crystal & symmetry & system & method & remark & V/N [Å³/atom] & observed \\
\hline
galena (lead sulphide) & #225 & under an applied pressure of 6 GPa & rSCAN & - & 24 & PbS (Fm-3m) at ambient pressure: volume 26.15 Å³/atom (diffraction) \\
Mg2SnGeO6 & R3 & - & r2SCAN & - & 10 & - \\
cubic zirconium dialuminide & #227 & - & r2SCAN & - & 18 & - \\
tetragonal La-4310 & #139 & - & SevenNet-l3i5 (machine-learned potential) & - & 12 & La4Ni3O10 (Cmce): volume 12.16 Å³/atom (diffraction) \\
Cd2SeTe & R3m & - & bond-order (force field) & - & 31 & - \\
orthorhombic O4 Pt1 Rh1 & #47 & -2.4% equibiaxial strain in (001) & SevenNet-0 (machine-learned potential) & - & 11 & - \\
BaSrTi2O6 & Amm2 & - & PBEsol & - & 12 & - \\
TlSe-type InGaSe$_2$ & - & -0.75% equibiaxial strain in (110) & PET-OMat-S (machine-learned potential) & - & 27 & - \\
monoclinic Mo1 Se3 Te5 W3 & #6 & - & PBE+D3(BJ) & - & 23 & - \\
hexagonal Mg14 Sb1 Zn1 & #187 & - & SevenNet-l3i5 (machine-learned potential) & - & 22 & - \\
hexagonal Cu1 K1 Li2 S2 & #187 & - & PBEsol & - & 18 & - \\
tetragonal scandium thiophosphate & #82 & - & PET-OMAD-S (machine-learned potential) & doubtful: it relaxed to a cell whose proportions differ from the given one's by over 8% & 22 & - \\
rhombohedral Hg2 S6 Te1 Zn5 & #160 & -1% equibiaxial strain in (0001) & SevenNet-l3i5 (machine-learned potential) & - & 23 & - \\
Mo3ReS8 & Pmm2 & +0.5% uniaxial strain along [100] & PBE+D3(BJ) & - & 17 & - \\
WP2 & Cmc21 & - & PET-MAD-S 1.6 (machine-learned potential) & - & 15 & volume 14.64 Å³/atom (diffraction) \\
trigonal zinc silicon nitride & #156 & - & PBEsol & - & 10 & - \\
rhombohedral Li2 Nb1 O6 Ta1 & #148 & +2% equibiaxial strain in (0001) & PBE & - & 11 & - \\
trigonal Hg3 Se1 Te2 & #156 & - & MACE-MPA-0 (machine-learned potential) & - & 35 & - \\
trigonal Ge2 Hf1 O8 Si1 & #156 & - & PBEsol & - & 22 & - \\
rock-salt HfN & Fm-3m & at 3 GPa & SCAN & - & 11 & HfN (Fm-3m) at ambient pressure: volume 11.53 Å³/atom (diffraction) \\
hexagonal zirconium(IV) selenide & #194 & - & LDA & - & 23 & - \\
rhombohedral C2 N3 Ti5 & #166 & -3% equibiaxial strain in (0001) & MS2 & - & 9 & - \\
cubic tin(IV) oxide & #227 & - & rigid-ion Morse (force field) & - & 29 & SnO2 (P42/mnm): volume 11.92 Å³/atom (diffraction) \\
hexagonal Ga1 In1 S2 & #186 & - & optB88-vdW & - & 25 & - \\
trigonal S3 Se1 Sn2 & #156 & -0.5% equibiaxial strain in (0001) & PBE+D3(BJ) & - & 23 & - \\
cubic Ga4 N1 P3 & #215 & - & PET-OMAD-S (machine-learned potential) & - & 18 & - \\
monoclinic Co1 Ge2 Pd1 & #4 & - & PBEsol & - & 14 & - \\
trigonal C5 Ge1 Si6 & #156 & under an applied pressure of 1.5 GPa & GFN1-xTB (tight binding) & - & 13 & - \\
trigonal Hg2 S1 Te1 & #156 & +1% equibiaxial strain in (0001) & PBEsol & - & 30 & - \\
cubic rubidium fluosilicate & - & uniaxial [001] strain of +1% & PET-OMAD-S (machine-learned potential) & - & 17 & - \\
rhombohedral Al1 N2 Sc1 & #166 & - & LDA & - & 10 & - \\
trigonal As1 Os1 Ti1 & #157 & - & PBEsol & - & 15 & - \\